DFT (PBEsol) predicts that SrEuTi2O6 (space group Fm-3m) (at 6 GPa) has an a-axis length of 7.697 angstrom, a mass per unit volume of 6.282 g cm⁻³, a nearest-neighbor distance averaged over all atoms of 2.084 angstrom, a minimum first-shell distance around O of 1.924 angstrom, a longest center-to-vertex distance in the O coordination polyhedron of 1.924 angstrom and a change in cell volume of -2.925 %.

PET-OMAD-S (machine-learned potential) gives B1 gallium(III) phosphide a B_0 of 84 GPa. When GaP (F-43m) is measured, the bulk modulus is 88.7 GPa.

DFT-LDA predicts that tetragonal Ru2Ge3 (space group P-4c2, tetragonal) ((001) plane strained biaxially by +1.5%, remaining dimensions unchanged) (remark: doubtful: the gap is so narrow that the bands may be inverted) has an electron effective mass m* of 2.22 mₑ.

PBEsol+D3(BJ) gives a nanosheet of CdH2O2 an IP of 4.43 eV.

DFT (PBE) gives Li2TaNbO6 (space group R-3) (+2% biaxial strain in the (0001) plane, other dimensions held) a theoretical band-gap energy of 2.70 eV.

DFT (PBE) gives orthorhombic NbWO4 (space group Cmmm, orthorhombic) a G_H of 121.9 GPa and a modulus of elasticity (Hill average) of 315.8 GPa.

DFT-LDA gives trigonal LiTi3Se6 (space group P-3m1, trigonal) an electronic density of states near the Fermi level (within about 0.2 eV) of 0.429 states/eV per atom.

PBEsol+U predicts that cubic Zn2AlTaO6 (space group Fm-3m, cubic) has a theoretical band-gap energy of 0.00 eV.

DFT (PBEsol) gives orthorhombic MnNbO4 (space group Cmmm, orthorhombic) (pressure: 4 GPa) a mean atomic volume of 10.5 Å³ per atom.

rev-vdW-DF2 gives Ga3B3N4As2 (space group P-6m2) a theoretical band-gap energy of 0.00 eV.

LDA+U predicts that CdZnMn4O8 (space group F222) (+1.5% biaxial strain in the (001) plane) has a maximum local spin moment of 3.802 μ_B.

DFT (PBEsol) predicts that HfSiGe2 (space group R3m) (remark: doubtful) has an electronic density of states near the Fermi level (within about 0.2 eV) of 0.331 states/eV per atom.

r²SCAN+D3(BJ) gives ZnS (space group P63/mmc) a mean atomic volume of 16.1 Å³ per atom. Experimentally, ZnS (10-layer polytype, P63mc) has a volume of 19.76 Å³/atom (diffraction).

DFT (PBEsol) predicts that tetragonal rutile stannic oxide (ε_[001] = +1.5%, uniaxial) has an a-axis length of 4.743 angstrom, a unit-cell edge length c of 3.260 angstrom, a mass per unit volume of 6.824 g cm⁻³, a nearest-neighbor distance averaged over all atoms of 2.058 angstrom, a minimum first-shell distance around Sn of 2.058 angstrom and a longest center-to-vertex distance in the Sn coordination polyhedron of 2.083 angstrom. In the lab, unstrained SnO2 (cassiterite, tetragonal, P42/mnm) shows a density of 6.992 g/cm³ (X-ray). In the lab, unstrained SnO2 (tetragonal, P42/mnm) shows a = 4.737, c = 3.186 Å.

optB88-vdW predicts that hexagonal ZrNb5N6 (space group P-6m2, hexagonal) has an electronic density of states near the Fermi level (within about 0.4 eV) of 0.250 states/eV per atom.

PET-OMat-S (machine-learned potential) gives NaMnF3 (space group Pm-3m) a mean atomic volume of 14.9 Å³ per atom. When NaMnF3 (Pnma) is measured, the volume is 12.76 Å³/atom (diffraction).